## gallium nitride (GaN) (P-6m2)
DFT (PBE) results
calculated density: 6.743 g/cm^3
mean distance to the closest neighbouring atom: 2.181 Å
a: 2.978 Å
c lattice constant: 2.684 Å
shortest distance between gallium and a neighbouring atom: 2.181 Å
measured: GaN (wurtzite, P63mc): density = 6.085 g/cm³

## fluorite lead fluoride, at 2.5 GPa
GW (G0W0 from PBE) results
theoretical lowest direct bandgap: 6.606 eV
measured: PbF2 (cubic, Fm-3m) at ambient pressure: band gap = 5.0 eV

## SnGeSi4 (C222_1)
PET-MAD-S 1.6 (machine-learned potential) results
formation energy per atom: 0.08 eV per atom

## In6P2As3Sb (P3m1)
PET-OMAD-S (machine-learned potential) results
bulk modulus: 64 GPa

## CdMgS2 (P3m1)
PBE0@PBE results
theoretical band gap: 3.55 eV

## 4H-SiC (P63mc), at 5 GPa
GW (G0W0 from PBEsol) results
theoretical band gap: 3.08 eV
measured: SiC (4H, P63mc) at ambient pressure: band gap = 3.27 eV

## AuGaTe2 (gold gallium telluride) (P3m1), +1% biaxial strain in the (0001) plane
optB88-vdW results
atomic volume: 33.1 A^3/atom

## bcc iron (Im-3m)
DFT (PBE) results
electronic DOS in a window of about ±0.2 eV centered on the Fermi energy: 0.956 states/eV per atom
average Fermi velocity: 3.899 10⁵ m/s
spin polarisation of the electronic states near the Fermi level: 44.99 %
largest local spin magnetic moment μ_spin: 2.278 μB
direction-averaged Drude plasma frequency: 6.582 eV
⟨ρλ⟩ (orientational average): 5.585 10⁻¹⁶ Ω m²
measured: ordered moment = 2.175 μB (α, for Fe, 300 K, spin moment), plasma energy = 4.1 eV

## BiInSe2Te (R3m)
DFT (PBE) results
theoretical band gap: 0.32 eV

## W3TiS5Se3 (P3m1)
rev-vdW-DF2 results
atomic volume: 19.2 A^3/atom

## HfMoCN (P3m1)
SCAN results
electronic DOS in a window of about ±0.2 eV centered on the Fermi energy: 0.617 states/eV per atom
average Fermi velocity: 3.526 10⁵ m/s

## Fe2Ni5 (R-3m)
EAM (force field) results
Hill shear modulus: 76.60 GPa
Hill Young's modulus EH: 202.0 GPa
C11: 286.0 GPa
C12: 121.0 GPa
C13: 109.7 GPa
C33: 442.9 GPa

## Cd4Hg2SeTe5 (P3m1), +2.4% biaxial strain in the (0001) plane
MACE-MPA-0 (machine-learned potential) results
atomic volume: 36.9 A^3/atom

## Pb3ZrTi2O9 (lead zirconium titanium oxide) (P4mm)
DFT (PBEsol) results
atomic volume: 13.1 A^3/atom

## InGa2PAs2 (P3m1), +1% uniaxial strain along [11-20]
DFT-LDA results
atomic volume: 23.5 A^3/atom

## RbSbP2 (Fd-3m)
DFT (PBEsol) results
electronic DOS in a window of about ±0.2 eV centered on the Fermi energy: 0.866 states/eV per atom

## Dy5Fe2Rh12C10 (Fmmm)
DFT (PBE) results
formation energy per atom: -0.02 eV per atom

## ordered Si0.5Ge0.5 (P-6m2)
SCAN results
theoretical lowest direct bandgap: 0.845 eV

## WAsI (P-6m2), at 3 GPa
PBE+D3(BJ) results
electronic DOS in a window of about ±0.2 eV centered on the Fermi energy: 0.695 states/eV per atom

## ReNi2Si (Fm-3m)
DFT (PBEsol) results
calculated density: 11.64 g/cm^3
mean distance to the closest neighbouring atom: 2.486 Å
a: 5.741 Å
⟨dNN⟩ (Re site, 8-fold coordination): 2.486 Å

## CoNiSn8 (C222)
MACE-MPA-0 (machine-learned potential) results
remark: without LO-TO splitting
highest Γ-point phonon frequency: 182 cm-1

## gray antimony (Sb)
DFT (PBEsol) results
remark: doubtful
electronic DOS in a window of about ±0.4 eV centered on the Fermi energy: 0.166 states/eV per atom

## rutile titanium dioxide (P4_2/mnm)
DFT (PBEsol) results
remark: doubtful
frequency of the lowest Γ-point optical mode (negative values denote imaginary frequencies): 66.54 cm-1

## BaPbZr2O6 (barium lead zirconium oxide) (I4mm), -0.8% biaxial strain in the (001) plane
DFT (PBEsol) results
theoretical lowest direct bandgap: 3.427 eV

## cubic perovskite rubidium magnesium fluoride (Pm-3m)
DFT (PBEsol) results
bulk modulus: 74 GPa

## Ge11C (Cm)
revTPSS results
remark: doubtful: it includes the strain energy of another functional's geometry
formation energy per atom: 0.19 eV per atom

## ordered Hf0.4Ti0.6O2 (C2/m)
DFT (PBEsol) results
⟨dNN⟩ (Ti site, 8-fold coordination): 2.103 Å

## h-boron nitride, -1.5% biaxial strain in the (0001) plane
PBE+rVV10L results
atomic volume: 9.1 A^3/atom
measured: unstrained BN (P63/mmc): volume = 9.04 Å³/atom (diffraction)

## In2Ga3AlP6 (indium gallium aluminum phosphide) (Cm), at 9 GPa
DFT (PBEsol) results
remark: doubtful: the average over energy may be far from the value at the Fermi level itself, and can even change the other way
electronic DOS in a window of about ±0.4 eV centered on the Fermi energy: 0.281 states/eV per atom

## ordered AlP0.5As0.25Sb0.25 (Pmm2), +3% uniaxial strain along [001], other dimensions held
DFT (PBE) results
strain-induced change in total energy: 6.824 meV atom⁻¹
σ (uniaxial, tension positive): 3.054 GPa

## Ba-Mg-Al compound BaMg2Al2 (Cm)
PET-OMat-S (machine-learned potential) results
bulk modulus: 32 GPa

## ordered In0.5Ga0.5As0.5Sb0.5 (R3m), +3.6% biaxial strain in the (0001) plane
revPBE results
electronic DOS in a window of about ±0.2 eV centered on the Fermi energy: 0.110 states/eV per atom
strain-induced change in total energy: 20.56 meV atom⁻¹
mean biaxial stress (tension positive): 2.633 GPa